monoclinic LiIr(SO4)2 (C2/m) was studied in r2SCAN, of the electrons alone, at long wavelengths, where its RI equals 1.817 and its birefringence δ equals 0.177.
Within r2SCAN+rVV10, TlLuSe2 (R-3m) is found to have a CBM effective mass of 0.82 m0.
Within r2SCAN, cubic K3TeF (Pm-3m) is found to have a D_calc of 3.02 g/cm3, a decomposition energy ΔEd (compound minus competing phases) of -39 meV atom⁻¹ and a cohesive energy (E_coh) of 3.09 eV per atom.
tetragonal CsNaZrO3 (I4mm) was studied in GW (G0W0@r2SCAN), where its calculated band gap equals 5.8 eV.
Within r2SCAN+rVV10, orthorhombic NaScF3 (Cmcm) is found to have a formation energy of -3.4 eV per atom.
orthorhombic Li2HgSCl2 (Cmc2_1) was studied in r2SCAN, of the electrons alone, at long wavelengths, where its birefringence δ equals 0.262 and its RI equals 1.828.
orthorhombic Y2BiPa3O12 (Cmmm) was studied in r2SCAN, where its atomic volume equals 13 Å3/atom.
Ca(N3)Cl (P21/m) was studied in r2SCAN, where its static dielectric constant ε0 equals 10.
Within r2SCAN+rVV10, orthorhombic Ac2O2Te (Amm2) is found to have a mh* along the heaviest direction of 7.68 m0, an energy separation between the highest and second-highest valence bands at the VBM k-point of 0.21 eV, a minimum interband spacing to the next-higher band over near-edge electron states of 0.52 eV, a minimum energy spacing between the highest and second-highest valence bands near the band edge of 0.06 eV, an energy separation between the CBM and the opposite-spin conduction band edge of 0.00 eV and an absolute VBM offset between spin channels of 0.00 eV.
Within PBEsol, tetragonal RhAuBi4 (P4/mmm) is found to have a resistivity of a square wire of width 8 nm at 300 K of 27.7 uOhm cm.
hexagonal K3Be2ZnSb3 (P-6m2) was studied in r2SCAN, where its magnetic moment equals 0.0 Bohr magnetons per atom.
LiCaCu4 (P-6m2) was studied in PBE, where its magnetic moment equals 0.0 Bohr magnetons per atom.
monoclinic (HF)(NF3) (P2_1) was studied in r2SCAN+rVV10, where its atomic volume equals 12 Å3/atom.
ZrAl3C3 (P63/mmc) was studied in r2SCAN+rVV10, where its current spin polarization (I_maj − I_min)/(I_maj + I_min) equals 0.0 %, its vF (rms) equals 7.70 10⁵ m/s, its minimum directional plasma frequency equals 1.00 eV, its resistivity × mean free path (ρλ) equals 21.0 10⁻¹⁶ Ω m², its resistivity–mean free path product along the most favorable axis equals 14.2 10⁻¹⁶ Ω m² and its resistivity × electron MFP, worst axis equals 372.0 10⁻¹⁶ Ω m².
Within r2SCAN, tetragonal CaMgAg5 (I-4m2) is found to have a formation energy of -0.2 eV per atom.
monoclinic CuScTeSe (P2_1/m) was studied in HSE06, where its formation energy equals -1.2 eV per atom.
Within r2SCAN, cubic LiNiZnSb (F-43m) is found to have a magnetic moment of 0.0 Bohr magnetons per atom.
Within r2SCAN+rVV10, tetragonal KAuBr4 (I4/mcm) is found to have a formation energy of -0.8 eV per atom. As measured, KAuBr4 (P21/c) has a formation enthalpy of -0.8397 eV/atom (isoperibol solution calorimetry).
CaBeAl2B (I4mm) was studied in r2SCAN, where its atomic volume equals 15 Å3/atom.
tetragonal La3AcTe2 (I4mm) was studied in isotropic Eliashberg theory in PBEsol, where its isotropic Eliashberg Tc equals 3.2 K.
In2Sn17 (P-1) was studied in r2SCAN+rVV10, where its atomic volume equals 27 Å3/atom.
Within r2SCAN, at 300 K with vibrations, tetragonal PrNi2As2 (I4/mmm) is found to have a V(300 K) from r2SCAN with phonon contributions of 17.01 Å3/atom.
Within r2SCAN, rhombohedral TbSc4S5 (R-3m) is found to have a D_calc of 4.51 g/cm3, a decomposition energy ΔEd (compound minus competing phases) of 21 meV atom⁻¹ and a DOS(EF) of 0.52 per eV per atom.
Within HSE06, orthorhombic Cu3Ga3Se4S2 (C222) is found to have a calculated band gap of 1.5 eV.